Simulation summary

When a sheet of TiSnS2Se2 (space group C2/m) (2 layers) is calculated with LDA, the electron work function is 6.0 eV.
When the Nb2GeSe (100) surface (space group Imm2, no. 44) (slab thickness = 3.4 Å) is calculated with PBE+SOC, the electron work function is 4.8 eV.
When the Zn_In defect (site 2 of 3) in a sheet of GaIn5S6 (substitution level 1/15) is calculated with r2SCAN (remark: doubtful), the electron work function is 6.2 eV.
We ran PBEsol on the β-tin silicon (001) surface (space group I4_1/amd, no. 141) (slab thickness = 6.6 Å) and found that its electron work function is 4.5 eV. In experiments on Si (Fd-3m), the work function is 4.8 eV (single crystal, (001) face, clean 2x1 reconstructed surface, doping below 1e18 cm-3, photoemission yield spectroscopy).
When the AlGaCoRu (110) surface (space group P4mm, no. 99) (slab thickness = 8.4 Å) is calculated with PBE, the electron work function is 4.8 eV.
We ran PBEsol on the CSi3 (11-20) surface (space group P3m1, no. 156) (slab thickness = 10.1 Å) and found that its electron work function is 4.6 eV.
When the (110) surface of rock-salt ZrN (space group Fm-3m) (6.5 Å film) is calculated with PBEsol, the electron work function is 3.1 eV. Measurements on ZrN (Fm-3m) find a work function of 3.9 eV.
When the (110) surface of Al2Pd3 (space group I4/mmm) (8.7 Å film) is calculated with r2SCAN, the electron work function is 4.9 eV.
When the (110) surface of alpha-WB (space group I41/amd) (6.6 Å film) is calculated with PBE, the electron work function is 4.5 eV.
We ran LDA on Fe substituting for Mo in a sheet of MoS2 (14.3% Fe) and found that its electron work function is 5.0 eV.
We ran HSE06 on Sn substituting for Bi in a sheet of MnBi2Te4 (12.5% Sn) (remark: doubtful) and found that its electron work function is 5.3 eV.
When a free-standing 2D crystal of ScInTe3 (space group Cm, no. 8) (3-layer) is calculated with PBE+D3(BJ) (remark: doubtful), the electron work function is 4.7 eV.
We ran LDA on the epsilon-FeSi-type nickel monosilicide (001) surface (slab thickness = 8.9 Å) and found that its electron work function is 5.0 eV. As measured, NiSi (Pnma) has a work function of 4.82 eV.
We ran LDA on the (11-20) surface of FePd (space group R-3m) (9.3 Å film) and found that its electron work function is 4.5 eV.
When the (010) surface of Ge2Sb2Te5 (space group Cm) (9.0 Å film) is calculated with WC (remark: doubtful: the cell's symmetry or starting geometry may have kept it from a lower structure), the electron work function is 4.7 eV. In the lab, Ge2Sb2Te5 (metastable rock salt, Fm-3m) shows a work function of 5.1 eV (film, (111) face, laser photoemission).
When a (11-20) film of CaSi2 (about 8 Å thick) is calculated with r2SCAN, the electron work function is 3.9 eV.
When a film, in (111) orientation, of In2Au (ca. 11 Å thick) is calculated with LDA, the electron work function is 4.4 eV.
When a film, in (11-20) orientation, of chromium diboride (ca. 7 Å thick) is calculated with PBEsol, the electron work function is 5.6 eV.
We ran PBE on a film, in (110) orientation, of boron arsenide (around 14 angstroms thick, outermost arsenic swapped out for antimony) and found that its electron work function is 4.4 eV.
When a (110) film of NbC (about 13 Å thick, with W for the outermost Nb) is calculated with r2SCAN, the electron work function is 4.7 eV.
We ran PBE on the InYN2 (001) surface (space group I4_1/amd, no. 141) (slab thickness = 7.0 Å) and found that its electron work function is 4.0 eV.
We ran PBEsol on the NbTiGe2Si2 (100) surface (space group C2, no. 5) (slab thickness = 6.4 Å) and found that its electron work function is 4.3 eV.
We ran PBE on the CrMo3N4 (11-20) surface (space group P-6m2, no. 187) (slab thickness = 4.2 Å) (remark: doubtful) and found that its electron work function is 4.1 eV.
We ran PBE on a (100) film of WO2 (about 10 Å thick, with S for the outermost O) and found that its electron work function is 4.8 eV.